Calculated properties

Task: estimate the MACE-MPA-0 (machine-learned potential) result for Ta₇WC₆Si₂ (Cm, no. 8).
Answer: volume 12.6 Å³/atom

As measured, PtZn (P4/mmm) has a volume of 14.40 Å³/atom (diffraction).
Q: What does GGA-PBEsol give for L10 PtZn?
A: The volume is 14.0 Å³/atom.

Measurements on RuAl (Pm-3m) find a volume of 13.39 Å³/atom (diffraction).
Q: What does PET-MAD-S 1.6 (machine-learned potential) give for B2 RuAl (Pm-3m)?
A: The volume is 13.2 Å³/atom.

Q: What does DFT-LDA give for WMoS₂Te₂ (Cm, no. 8)?
A: The volume is 21.0 Å³/atom.

Q: What does optB86b-vdW give for Cd₂ZnO₃ (P6̄m2, no. 187)?
A: The volume is 14.5 Å³/atom.

Q: What does SevenNet-0 (machine-learned potential) give for GdPtBi (P4₂/mmc, no. 131)?
A: The volume is 26.7 Å³/atom.

Q: What does PET-MAD-S 1.6 (machine-learned potential) give for ordered NiGe₀.₅Si₀.₅ (Pmc2₁, no. 26) (biaxially strained by -0.5% in the (100) plane)?
A: The volume is 12.6 Å³/atom.

Task: estimate the revTPSS result for PbSrTi₂O₆ (P4/mmm, no. 123) (at 20 GPa).
Answer: volume 11.2 Å³/atom

Task: estimate the GGA-PBEsol result for PbSnS₂ (Cm, no. 8).
Answer: volume 24.7 Å³/atom

Q: What does PBE+U give for Cu2FeF6 (P42/mnm)?
A: The volume is 12.3 Å³/atom.

Task: estimate the MACE-MPA-0 (machine-learned potential) result for GeSiCSn (P3m1, no. 156).
Answer: volume 18.7 Å³/atom

Q: What does GGA-PBEsol give for KYOS (Pmm2, no. 25)?
A: The volume is 26.2 Å³/atom.

Q: What does GGA-PBEsol give for PbSn₅C₆ (P3m1, no. 156)?
A: The volume is 16.2 Å³/atom.

Q: What does GFN1-xTB (tight binding) give for ordered GaP₀.₅As₀.₅ (Cm, no. 8)?
A: The volume is 23.2 Å³/atom.

Q: What does PET-MAD-S 1.6 (machine-learned potential) give for PtNiGeSi (Pmc2₁, no. 26) (uniaxially strained by +2% along [001])?
A: The volume is 14.3 Å³/atom.

Task: estimate the rev-vdW-DF2 result for ordered SnS₀.₇₅Se₁.₂₅ (Cm, no. 8) (biaxially strained by -3% in the (010) plane).
Answer: volume 23.9 Å³/atom

Q: What does GGA-PBEsol give for Zn₂GaSi (Fm3̄m, no. 225) (at 12 GPa)?
A: The volume is 14.1 Å³/atom.

Q: What does GGA-PBEsol give for Nb2InC MAX phase (P63/mmc)?
A: The volume is 15.4 Å³/atom.

In the lab, Na2CuC2O6 (P21/c) shows a volume of 11.52 Å³/atom (120 K, diffraction).
Task: estimate the GGA-PBE result for juangodoyite (Na₂CuC₂O₆).
Answer: volume 12.2 Å³/atom

Experiment gives HfO2 (P21/c) a volume of 11.53 Å³/atom (diffraction).
Q: What does PW91 give for rutile HfO2 (P42/mnm)?
A: The volume is 12.7 Å³/atom.

Task: estimate the AM05 result for K₂PNO₆ (Pm, no. 6).
Answer: volume 17.7 Å³/atom

Q: What does r²SCAN give for Ba2InSbO6 (P4/mmm)?
A: The volume is 14.5 Å³/atom.

Task: estimate the SevenNet-l3i5 (machine-learned potential) result for BaAl₄ (I4/mmm, no. 139).
Answer: volume 23.8 Å³/atom

Task: estimate the GGA-PBE result for HfSSe (R3m, no. 160).
Answer: volume 24.8 Å³/atom